V substituting for Ga in wurtzite GaN in P63mc (1 in 24) was studied in HSE03 (remark: doubtful), where its calculated largest Eg near the Fermi energy equals 2.014 eV. As measured, undoped GaN (wurtzite, P63mc) has a band gap of 3.5 eV.

Within HSE06 hybrid DFT, the neutral Sb self-interstitial in In4Ga2As3Sb3 in P3m1 (calculated in a cell of 36 atoms) is found to have a calculated largest Eg near the Fermi energy of 0.379 eV and a calculated HOMO-LUMO gap of 0.000 eV.

Within r²SCAN+SOC, ordered Mg0.5Hg0.5Te in P-4m2 is found to have a calculated largest Eg near the Fermi energy of 0.777 eV and a calculated HOMO-LUMO gap of 0.777 eV.

Within HSE06 hybrid DFT, CdHg3STe3 in R3m is found to have a calculated largest Eg near the Fermi energy of 0.289 eV and a calculated HOMO-LUMO gap of 0.289 eV.

Within HSE06 hybrid DFT, a substitutional Si impurity at the Ga site (site 2 of 3) in In3Ga3PAs5 in Cm (substitution level 1/9) is found to have a calculated largest Eg near the Fermi energy of 0.639 eV and a calculated HOMO-LUMO gap of 0.000 eV.

Within TASK, a substitutional Pd impurity at the Cd site in wurtzite cadmium(II) selenide (substitution level 1/18) is found to have a calculated largest Eg near the Fermi energy of 0.945 eV and a calculated HOMO-LUMO gap of 0.000 eV. Experimentally, undoped CdSe (P63mc) has a band gap of 1.7 eV (300 K).

Within HSE06 hybrid DFT, a substitutional P impurity at the S site in Pb2SnSTe2 in P-3m1 (substitution level 1/4) is found to have a calculated largest Eg near the Fermi energy of 0.248 eV and a calculated HOMO-LUMO gap of 0.000 eV.

Within HSE06 hybrid DFT, a substitutional Ge impurity at the S site (site 1 of 3) in wurtz-stannite AgCd2GaS4 (substitution level 1/16) (remark: doubtful) is found to have a calculated largest Eg near the Fermi energy of 1.183 eV. Experimentally, undoped AgCd2GaS4 (Pmn21) has a band gap of 2.28 eV (single crystal, 297 K, optical absorption edge).

Within HSE06 hybrid DFT, K substituting for Ba in BaZn2Sb2 in Pnma (25% K) is found to have a calculated largest Eg near the Fermi energy of 0.397 eV and a calculated HOMO-LUMO gap of 0.000 eV.

Br substituting for Se in ZnAlAsSe in R3m (1 in 7) was studied in HSE06 hybrid DFT, where its calculated largest Eg near the Fermi energy equals 2.307 eV and its calculated HOMO-LUMO gap equals 0.000 eV.

Within HLE17, neutral Au in an interstitial position in Ta2O5 (tantalum(V) oxide) in Cmmm (calculated in a cell of 28 atoms) is found to have a calculated largest Eg near the Fermi energy of 1.986 eV and a calculated HOMO-LUMO gap of 0.000 eV. Experimentally, undoped Ta2O5 (phase not stated) has a band gap of 3.9 eV.

stannite-type Cu2HgSiTe4 was studied in LC-ωPBE, where its calculated largest Eg near the Fermi energy equals 5.605 eV and its calculated HOMO-LUMO gap equals 5.605 eV.

Within B1WC, a substitutional Ni impurity at the Ta site (site 1 of 2) in BiTaO4 (bismuth orthotantalate) in P-1 (substitution level 1/4) is found to have a calculated largest Eg near the Fermi energy of 1.894 eV, a calculated HOMO-LUMO gap of 1.036 eV, a total magnetization of the cell of 1 μB and a max. atomic spin moment ms of 0.279 μB. In the lab, undoped BiTaO4 (P-1) shows a band gap of 2.77 eV (powder, UV-visible diffuse reflectance).

Within HSE06 hybrid DFT, a substitutional Zn impurity at the Co site in AgCoF4 in P2/m (substitution level 1/4) (remark: doubtful: the run may have ended in a false, metastable or unconverged electronic or spin state) is found to have a calculated largest Eg near the Fermi energy of 0.956 eV and a calculated HOMO-LUMO gap of 0.000 eV.

Within HSE06 hybrid DFT, VFeF6 in R-3 is found to have a calculated largest Eg near the Fermi energy of 2.549 eV, a calculated HOMO-LUMO gap of 2.295 eV and a max. atomic spin moment ms of 4.279 μB.

A substitutional Hf impurity at the Bi site (site 1 of 3) in Bi3InSe6 in Cm (substitution level 1/9) was studied in DFT (PBEsol) (remark: doubtful: the moment doesn't fit the electron count, so bands are partly filled on this k-mesh), where its calculated largest Eg near the Fermi energy equals 0.406 eV and its calculated HOMO-LUMO gap equals 0.000 eV. Measurements on Bi1.5In0.5Se3 (alloy, R-3m) find a band gap of 0.6 eV (film, optical).

Within HISS, MnGa2O4 (manganese gallium oxide) in I-4 is found to have a calculated largest Eg near the Fermi energy of 3.706 eV, a calculated HOMO-LUMO gap of 3.706 eV and a max. atomic spin moment ms of 4.332 μB. Experiment gives MnGa2O4 (cubic, Fd-3m) an ordered moment of 3.6 μB (for Mn, 4.2 K).

Within HISS, a neutral Nb-on-Bi antisite defect in Ba2BiNbO6 in I4/m (calculated in a cell of 40 atoms) (remark: doubtful) is found to have a calculated largest Eg near the Fermi energy of 1.586 eV. In experiments on Ba2BiNbO6 (double perovskite, R-3), the band gap is 2.8 eV (film, 300 K, UV-vis-NIR absorption).

Within optB88-vdW, GaPb11S2Te10 in P1 is found to have a calculated largest Eg near the Fermi energy of 0.241 eV and a calculated HOMO-LUMO gap of 0.000 eV.

Pd substituting for As (6-fold site) in As2Se3 in C2/m (1 in 12) was studied in HSE06 hybrid DFT, where its calculated largest Eg near the Fermi energy equals 0.625 eV, its calculated HOMO-LUMO gap equals 0.625 eV, its total magnetization of the cell equals 1 μB and its max. atomic spin moment ms equals 0.385 μB. When undoped As2Se3 (amorphous) is measured, the optical gap is 1.73 eV (optical absorption and reflectivity).

Within optPBE-vdW, a neutral Mg monovacancy (site 1 of 2) in Mg4CdZnSe6 in P2/m (calculated in a cell of 24 atoms) is found to have a calculated largest Eg near the Fermi energy of 0.865 eV and a calculated HOMO-LUMO gap of 0.000 eV.

Within r2SCAN meta-GGA, a substitutional O impurity at the N site in ordered Ga0.25Al0.75N in I-42m (substitution level 1/20) is found to have a calculated largest Eg near the Fermi energy of 3.792 eV and a calculated HOMO-LUMO gap of 0.000 eV. Measurements on Ga0.25Al0.75N (alloy, wurtzite, P63mc) find a band gap of 5.25 eV (film, 300 K, deep-UV photoluminescence).

Se substituting for Cl (2-fold site) in NbCl3I in C2/m (1 in 18) was studied in HSE06+D3(BJ) (remark: doubtful), where its calculated largest Eg near the Fermi energy equals 0.676 eV.

Within DD-PBE0, a neutral Ba vacancy in BaAl2O4 in Ama2 (42-atom cell) is found to have a calculated largest Eg near the Fermi energy of 5.202 eV, a calculated HOMO-LUMO gap of 1.651 eV, a total magnetization of the cell of 2 μB and a max. atomic spin moment ms of 0.528 μB. In experiments on BaAl2O4 (P63), the optical gap is 6.5 eV (roughly, at 10 K, by ultraviolet excitation spectroscopy, on a powder).

Within DSH, Te substituting for S (site 4 of 7) in Mg2Zn6S7Se in P3m1 (1 in 21) is found to have a calculated largest Eg near the Fermi energy of 3.488 eV and a calculated HOMO-LUMO gap of 3.488 eV.

As substituting for N (site 2 of 6) in ScGa5N6 in P3m1 (1 in 18) was studied in DD-RSH-CAM, where its calculated largest Eg near the Fermi energy equals 2.463 eV and its calculated HOMO-LUMO gap equals 2.463 eV.

Within HSE06 hybrid DFT, a substitutional Fe impurity at the Zr site in ZrO2 (zirconium oxide) in Pca21 (substitution level 1/8) is found to have a calculated largest Eg near the Fermi energy of 1.977 eV, a calculated HOMO-LUMO gap of 1.977 eV, a total magnetization of the cell of 4 μB and a max. atomic spin moment ms of 3.394 μB. Experiment gives undoped ZrO2 (phase not stated) a band gap of 5.8 eV (indirect).

Within HSE06 hybrid DFT, a substitutional Mg impurity at the Ga site (site 4 of 4) in Ga4Al2PSb5 in P3m1 (substitution level 1/12) is found to have a calculated largest Eg near the Fermi energy of 0.444 eV and a calculated HOMO-LUMO gap of 0.000 eV.

Within sX-LDA, černýite (CCdTS) (remark: doubtful) is found to have a calculated largest Eg near the Fermi energy of 1.191 eV. When Cu2CdSnS4 (I-42m) is measured, the band gap is 1.45 eV.

Within DFT (PBEsol), a neutral Rb-on-K antisite in Rb2KAg3Sb2 in R-3m (32-atom cell) is found to have a calculated largest Eg near the Fermi energy of 1.220 eV and a calculated HOMO-LUMO gap of 1.220 eV.

Within DD-r²SCANH, a neutral O monovacancy (site 1 of 6) in NbVO5 in C2 (calculated in a cell of 28 atoms) (remark: doubtful) is found to have a calculated largest Eg near the Fermi energy of 2.475 eV.

Within HSE06 hybrid DFT, Pt substituting for Sn in Cu2HgSnS4 in I-42m (1 in 5) is found to have a calculated largest Eg near the Fermi energy of 0.285 eV and a calculated HOMO-LUMO gap of 0.285 eV. Measurements on undoped Cu2HgSnS4 (I-42m) find an optical gap of 0.9 eV (at an unstated temperature).